Calculated properties

Au2InPd7Sn2 (No. 8), on the lattice of Au2AgPd7Sn2 by HSE06 => N(E) within ~0.4 eV of EF 0.319 states/eV per atom
SrTiV2O8 (No. 12) by RS-DDH => computed energy gap 4.35 eV
ordered La2Ti0.5Zr0.5O5 (No. 38) by PBEsol => strong optical absorption onset E_onset at 10 μm⁻¹ 3.501 eV, reflectance R at λ = 589 nm 14.96 %, n at 589 nm 2.261, absorption index k at 589 nm 0.000, n at 193 nm 2.166, absorption index k at 193 nm 1.211
NaHf2Cl6 (No. 162) by SevenNet-0 (machine-learned potential) => cell volume per atom 24.6 A^3/atom
InCuO (No. 11) by PBEsol => ΔHf -0.46 eV atom⁻¹
B19 VPt, +1.2% uniaxial strain along [100] by PBEsol => cell volume per atom 13.9 A^3/atom; vs expt.: unstrained VPt (P4/mmm): volume 14.08 Å³/atom (diffraction)
Li5HF4 (R-3m), +3% biaxial strain in the (0001) plane by HSE06 => computed minimum direct band gap 6.961 eV, direction-averaged hole mass mh (harmonic mean) 1.496 m₀, total energy per atom referenced to zero strain 6.151 meV per atom, ⟨σ∥⟩ (tension positive) 4.359 GPa
27H-SiC, +0.5% uniaxial strain along [11-20] by HSE06 => cell parameter a 3.075 Å, c 67.83 Å, ρ 3.227 g/cc, mean nearest-neighbor separation 1.882 Å, smallest first-neighbour distance of silicon 1.881 Å, distance from Si to its farthest first-shell neighbor 1.891 Å; vs expt.: unstrained SiC (27H, P3m1): a = 3.079, c = 67.996 Å; unstrained SiC (phase not stated): density 3.21 g/cm³ (300 K)
MoReIrGe (No. 216) by LDA => elastic modulus C44 25.52 GPa, Poisson's ratio (Voigt–Reuss–Hill average) 0.480
ordered Cs2CaCl2I0.5Br1.5 (No. 38), +0.5% uniaxial strain along [010] by r²SCAN => computed minimum direct band gap 5.065 eV
hexagonal close-packed Al, +0.8% uniaxial strain along [0001] by r²SCAN (remark: doubtful: the k-mesh, or the interpolation on it, may be too coarse) => cell parameter a 2.819 Å, mean nearest-neighbor separation 2.819 Å, smallest first-neighbour distance of aluminum 2.819 Å, distance from Al to its farthest first-shell neighbor 2.845 Å, average transverse strain -0.078 %
ZrTlAl2 (No. 123) by PBEsol (remark: doubtful) => average electron speed at the Fermi level 5.827 10⁵ m/s
Ca2PbCl6 (No. 162), +1.5% biaxial strain in the (0001) plane by rev-vdW-DF2 => total energy per atom referenced to zero strain 1.778 meV per atom, ⟨σ∥⟩ (tension positive) 0.710 GPa
PtCuGaAl (No. 216) by PET-OMat-S (machine-learned potential) => minimum optical phonon frequency ω_min at the Γ point (imaginary modes negative) 90.33 1/cm
Ti6Al2O (P-3m1) by r²SCAN => cell parameter a 5.783 Å, c 4.674 Å, ρ 4.380 g/cc, mean nearest-neighbor separation 2.260 Å, smallest first-neighbour distance of titanium 2.098 Å, distance from Ti to its farthest first-shell neighbor 2.098 Å
Zr5NbC5 (No. 12), +1.5% uniaxial strain along [001] by r²SCAN => distance from C to its farthest first-shell neighbor 2.386 Å, average transverse strain -0.311 %
SnSbSe2 (P21/m) by PBEsol => ΔHf -0.26 eV atom⁻¹
AgAuCu4 (No. 12), -1.5% uniaxial strain along [010], other dimensions held by r²SCAN => N(E) within ~0.4 eV of EF 0.265 states/eV per atom, total energy per atom referenced to zero strain 1.899 meV per atom, uniaxial tensile stress (negative in compression) -2.693 GPa
YTaN2O (No. 46) by PBEsol => electron band mass 0.42 m₀
NbFeIrNi (No. 47), spins parallel by MS0 => cell volume per atom 13.0 A^3/atom
Pb3Zn2S2Te3 (No. 8) by r²SCAN => electron band mass 0.57 m₀
MnIrCoPb (No. 216) by PET-OMat-S (machine-learned potential) (remark: without LO-TO splitting) => highest-frequency Γ mode without LO–TO splitting 186 1/cm
Zn7S5SeTe (No. 160) by r²SCAN => cell volume per atom 17.6 A^3/atom
Mo4GaPbC2 (No. 187) by AM05 => N(E) within ~0.2 eV of EF 0.621 states/eV per atom